Simulation summary

Crystal & Symmetry & Method & Remark & Result & measured \\
\hline
Mn4S3Te & Cm & PET-OMat-S (machine-learned potential) & not the ground state & modulus of rigidity (Hill average) 12.99 GPa; Young's modulus (Voigt–Reuss–Hill average) 35.07 GPa; ν$_H$ 0.349; speed of sound (longitudinal, polycrystalline) 3.859 km s⁻¹; transverse sound velocity v$_t$ of the polycrystalline aggregate 1.857 km s⁻¹; θ$_D$ from the mean sound velocity 214.2 K & - \\
CaScSb & I4/mmm & PET-OMAD-S (machine-learned potential) & - & modulus of rigidity (Hill average) 29.74 GPa; Young's modulus (Voigt–Reuss–Hill average) 74.11 GPa; single-crystal elastic constant C11 78.09 GPa; single-crystal elastic constant C12 32.02 GPa; single-crystal elastic constant C13 29.48 GPa; single-crystal elastic constant C33 102.1 GPa & - \\
CaCd$_2$Sb$_2$ & P-3m1 & GGA-PBEsol & - & modulus of rigidity (Hill average) 19.56 GPa; Young's modulus (Voigt–Reuss–Hill average) 51.24 GPa; single-crystal elastic constant C11 82.30 GPa; single-crystal elastic constant C12 34.54 GPa; single-crystal elastic constant C13 25.92 GPa; single-crystal elastic constant C33 69.82 GPa & - \\
AgGa$_2$Al$_5$ & Fmmm & PET-MAD-S 1.6 (machine-learned potential) & - & modulus of rigidity (Hill average) 26.49 GPa; Young's modulus (Voigt–Reuss–Hill average) 71.97 GPa; ν$_H$ 0.358; speed of sound (longitudinal, polycrystalline) 4.939 km s⁻¹; transverse sound velocity v$_t$ of the polycrystalline aggregate 2.321 km s⁻¹; θ$_D$ from the mean sound velocity 307.8 K & - \\
In5As4P & Imm2 & MACE-MPA-0 (machine-learned potential) & - & modulus of rigidity (Hill average) 22.25 GPa; Young's modulus (Voigt–Reuss–Hill average) 58.95 GPa; maximum zone-centre vibrational frequency of the computational cell 303.0 cm^-1; ν$_H$ 0.325; empirically predicted hardness H$_V$ 3.359 GPa; speed of sound (longitudinal, polycrystalline) 4.070 km s⁻¹ & - \\
K$_2$NaP & F-43m & PET-OMat-S (machine-learned potential) & - & modulus of rigidity (Hill average) 2.43 GPa; Young's modulus (Voigt–Reuss–Hill average) 6.97 GPa; single-crystal elastic constant C11 25.46 GPa; single-crystal elastic constant C12 13.70 GPa; single-crystal elastic constant C44 1.21 GPa; ν$_H$ 0.434 & - \\
CaZnOTe & P6$_3$mc & SevenNet-0+D3(BJ) (machine-learned potential) & - & modulus of rigidity (Hill average) 21.68 GPa; Young's modulus (Voigt–Reuss–Hill average) 57.80 GPa; single-crystal elastic constant C11 86.44 GPa; single-crystal elastic constant C12 48.96 GPa; single-crystal elastic constant C13 41.04 GPa; single-crystal elastic constant C33 84.19 GPa & - \\
Zn$_2$Cd$_2$SeTe$_3$ & C2 & MACE-MPA-0 (machine-learned potential) & - & modulus of rigidity (Hill average) 16.87 GPa; Young's modulus (Voigt–Reuss–Hill average) 44.61 GPa; ν$_H$ 0.323; speed of sound (longitudinal, polycrystalline) 3.449 km s⁻¹; transverse sound velocity v$_t$ of the polycrystalline aggregate 1.765 km s⁻¹; θ$_D$ from the mean sound velocity 186.7 K & - \\
rock-salt calcium oxide & Fm-3m & GGA-PBEsol & - & modulus of rigidity (Hill average) 80.16 GPa; Young's modulus (Voigt–Reuss–Hill average) 195.4 GPa; single-crystal elastic constant C11 230.0 GPa; single-crystal elastic constant C12 58.81 GPa; single-crystal elastic constant C44 76.74 GPa & shear modulus = 81 GPa (rock salt, 298 K, Hill average of single-crystal constants, ultrasonic pulse), Young's modulus = 200 GPa (ceramic), C11 = 224 GPa (cubic), C12 = 62.4 GPa (B1, single crystal, 295 K), C44 = 80.6 GPa (298 K, quoted from Dragoo and Spain) \\
Ga$_2$Al$_4$PNAs$_4$ & Cm & PET-OMAD-S (machine-learned potential) & - & modulus of rigidity (Hill average) 40.73 GPa; Young's modulus (Voigt–Reuss–Hill average) 104.2 GPa; maximum zone-centre vibrational frequency of the computational cell 603.2 cm^-1; ΔE$_{mix}$ vs. Imm2 GaAl$_2$NAs$_2$ and Imm2 GaAl$_2$PAs$_2$ 18.14 meV/atom; ν$_H$ 0.279; speed of sound (longitudinal, polycrystalline) 5.681 km s⁻¹ & - \\
Zr6Ga2P & P-62m & PET-MAD-S 1.6 (machine-learned potential) & - & modulus of rigidity (Hill average) 36.13 GPa; Young's modulus (Voigt–Reuss–Hill average) 97.45 GPa; single-crystal elastic constant C11 151.3 GPa; single-crystal elastic constant C12 73.51 GPa; single-crystal elastic constant C13 96.68 GPa; single-crystal elastic constant C33 129.1 GPa & - \\
Ag$_2$PbSeTe$_2$ & Cmc2$_1$ & PET-OMat-S (machine-learned potential) & - & modulus of rigidity (Hill average) 7.27 GPa; Young's modulus (Voigt–Reuss–Hill average) 20.44 GPa; ν$_H$ 0.405; speed of sound (longitudinal, polycrystalline) 2.709 km s⁻¹; transverse sound velocity v$_t$ of the polycrystalline aggregate 1.080 km s⁻¹; θ$_D$ from the mean sound velocity 112.9 K & - \\
K$_4$GaI$_5$ & I4 & MACE-MPA-0 (machine-learned potential) & - & modulus of rigidity (Hill average) 5.71 GPa; Young's modulus (Voigt–Reuss–Hill average) 14.61 GPa; single-crystal elastic constant C11 22.51 GPa; single-crystal elastic constant C12 6.54 GPa; single-crystal elastic constant C13 4.79 GPa; single-crystal elastic constant C33 21.66 GPa & - \\
YScSbAsO$_8$ & I-4m2 & GGA-PBEsol & - & modulus of rigidity (Hill average) 56.54 GPa; Young's modulus (Voigt–Reuss–Hill average) 150.2 GPa; single-crystal elastic constant C11 238.6 GPa; single-crystal elastic constant C12 71.68 GPa; single-crystal elastic constant C13 103.3 GPa; single-crystal elastic constant C33 288.0 GPa & - \\
Mg$_4$SnTe$_5$ & I4/mmm & MACE-MPA-0 (machine-learned potential) & - & modulus of rigidity (Hill average) 23.57 GPa; Young's modulus (Voigt–Reuss–Hill average) 58.94 GPa; single-crystal elastic constant C11 69.94 GPa; single-crystal elastic constant C12 26.66 GPa; single-crystal elastic constant C13 21.44 GPa; single-crystal elastic constant C33 74.79 GPa & - \\
SiGe & P-6m2 & r²SCAN & - & modulus of rigidity (Hill average) 63.48 GPa; Young's modulus (Voigt–Reuss–Hill average) 152.6 GPa; ΔE relative to the ZB phase 10.60 meV/atom; ν$_H$ 0.202; empirically predicted hardness H$_V$ 9.586 GPa & - \\
In$_3$GaAlP$_5$ & Cm & PET-OMat-S (machine-learned potential) & - & modulus of rigidity (Hill average) 36.43 GPa; Young's modulus (Voigt–Reuss–Hill average) 92.33 GPa; maximum zone-centre vibrational frequency of the computational cell 409.4 cm^-1; ΔE$_{mix}$ vs. Imm2 Ga$_4$AlP$_5$ and Imm2 In$_4$AlP$_5$ 5.426 meV/atom; ν$_H$ 0.267; empirically predicted hardness H$_V$ 5.501 GPa & - \\
TiVSn$_2$O$_8$ & Immm & PET-OMat-S+D3(BJ) (machine-learned potential) & - & modulus of rigidity (Hill average) 93.78 GPa; Young's modulus (Voigt–Reuss–Hill average) 243.6 GPa; maximum zone-centre vibrational frequency of the computational cell 758.5 cm^-1; ν$_H$ 0.299; speed of sound (longitudinal, polycrystalline) 7.607 km s⁻¹; transverse sound velocity v$_t$ of the polycrystalline aggregate 4.074 km s⁻¹ & - \\
FeSb2 & Pnnm & r²SCAN & - & modulus of rigidity (Hill average) 87.93 GPa; Young's modulus (Voigt–Reuss–Hill average) 209.5 GPa; ν$_H$ 0.191; speed of sound (longitudinal, polycrystalline) 5.245 km s⁻¹; transverse sound velocity v$_t$ of the polycrystalline aggregate 3.240 km s⁻¹; θ$_D$ from the mean sound velocity 393.4 K & Debye temperature = 327 K (from 270-560 K data, Mössbauer isomer shift) \\
Hf$_3$TiCN$_3$ & I4mm & PET-OMat-S (machine-learned potential) & - & modulus of rigidity (Hill average) 157.5 GPa; Young's modulus (Voigt–Reuss–Hill average) 389.5 GPa; single-crystal elastic constant C11 516.3 GPa; single-crystal elastic constant C12 118.2 GPa; single-crystal elastic constant C13 118.5 GPa; single-crystal elastic constant C33 477.8 GPa & - \\
Ti$_3$Ir$_2$CoAl$_3$ & P-62m & SevenNet-l3i5 (machine-learned potential) & - & modulus of rigidity (Hill average) 51.73 GPa; Young's modulus (Voigt–Reuss–Hill average) 143.0 GPa; single-crystal elastic constant C11 299.0 GPa; single-crystal elastic constant C12 198.3 GPa; single-crystal elastic constant C13 157.0 GPa; single-crystal elastic constant C33 229.2 GPa & - \\
CuAu-ordered copper indium sulfide & - & GGA-PBEsol & - & modulus of rigidity (Hill average) 26.37 GPa; Young's modulus (Voigt–Reuss–Hill average) 70.94 GPa; single-crystal elastic constant C11 124.2 GPa; single-crystal elastic constant C12 41.73 GPa; single-crystal elastic constant C13 64.98 GPa; single-crystal elastic constant C33 96.68 GPa & - \\
MgZn$_3$Se$_4$ & P3m1 & PET-OMat-S (machine-learned potential) & - & modulus of rigidity (Hill average) 23.48 GPa; Young's modulus (Voigt–Reuss–Hill average) 61.26 GPa; single-crystal elastic constant C11 85.96 GPa; single-crystal elastic constant C12 39.08 GPa; single-crystal elastic constant C13 30.35 GPa; single-crystal elastic constant C33 98.60 GPa & - \\
Hf$_3$NbPd$_8$ & Immm & PET-MAD-S 1.6 (machine-learned potential) & - & modulus of rigidity (Hill average) 49.21 GPa; Young's modulus (Voigt–Reuss–Hill average) 134.3 GPa; ν$_H$ 0.364; speed of sound (longitudinal, polycrystalline) 4.319 km s⁻¹; transverse sound velocity v$_t$ of the polycrystalline aggregate 1.994 km s⁻¹; θ$_D$ from the mean sound velocity 262.5 K & - \\
Tl2Ga2AlAs5 & R3m & PET-OMAD-S (machine-learned potential) & - & modulus of rigidity (Hill average) 25.61 GPa; Young's modulus (Voigt–Reuss–Hill average) 66.55 GPa; single-crystal elastic constant C11 92.46 GPa; single-crystal elastic constant C12 37.60 GPa; single-crystal elastic constant C13 32.65 GPa; single-crystal elastic constant C33 106.7 GPa & - \\
CaSn$_2$Se$_3$ & P-3m1 & MACE-MPA-0 (machine-learned potential) & - & modulus of rigidity (Hill average) 22.78 GPa; Young's modulus (Voigt–Reuss–Hill average) 58.90 GPa; single-crystal elastic constant C11 76.01 GPa; single-crystal elastic constant C12 27.96 GPa; single-crystal elastic constant C13 37.60 GPa; single-crystal elastic constant C33 68.45 GPa & - \\
MgRhCuSn & F-43m & PET-OMat-S (machine-learned potential) & - & modulus of rigidity (Hill average) 27.90 GPa; Young's modulus (Voigt–Reuss–Hill average) 77.34 GPa; single-crystal elastic constant C11 121.9 GPa; single-crystal elastic constant C12 108.6 GPa; single-crystal elastic constant C44 64.50 GPa; ν$_H$ 0.386 & - \\
Cu$_2$CdSnS$_2$Se$_2$ & Fmm2 & PET-MAD-S 1.6 (machine-learned potential) & - & modulus of rigidity (Hill average) 21.96 GPa; Young's modulus (Voigt–Reuss–Hill average) 58.98 GPa; ν$_H$ 0.343; speed of sound (longitudinal, polycrystalline) 4.176 km s⁻¹; transverse sound velocity v$_t$ of the polycrystalline aggregate 2.041 km s⁻¹; θ$_D$ from the mean sound velocity 240.5 K & - \\
Hg$_2$Zn$_2$Se$_3$Te & R3m & GGA-PBEsol & - & modulus of rigidity (Hill average) 18.54 GPa; Young's modulus (Voigt–Reuss–Hill average) 49.84 GPa; single-crystal elastic constant C11 81.05 GPa; single-crystal elastic constant C12 39.41 GPa; single-crystal elastic constant C13 36.55 GPa; single-crystal elastic constant C33 93.07 GPa & - \\
CdHg$_3$STe$_3$ & Amm2 & Stillinger-Weber (force field) & - & modulus of rigidity (Hill average) 17.73 GPa; Young's modulus (Voigt–Reuss–Hill average) 47.21 GPa; ν$_H$ 0.331; speed of sound (longitudinal, polycrystalline) 3.066 km s⁻¹; transverse sound velocity v$_t$ of the polycrystalline aggregate 1.540 km s⁻¹; θ$_D$ from the mean sound velocity 163.1 K & - \\
Cd$_2$SeTe & I-42d & r²SCAN & - & modulus of rigidity (Hill average) 14.74 GPa; Young's modulus (Voigt–Reuss–Hill average) 39.96 GPa; single-crystal elastic constant C11 57.27 GPa; single-crystal elastic constant C12 40.19 GPa; single-crystal elastic constant C13 40.36 GPa & - \\
GeSn9 & R3m & GFN1-xTB (tight binding) & - & modulus of rigidity (Hill average) 17.77 GPa; Young's modulus (Voigt–Reuss–Hill average) 48.46 GPa; single-crystal elastic constant C11 85.40 GPa; single-crystal elastic constant C12 46.31 GPa; single-crystal elastic constant C13 44.89 GPa; single-crystal elastic constant C33 88.41 GPa & - \\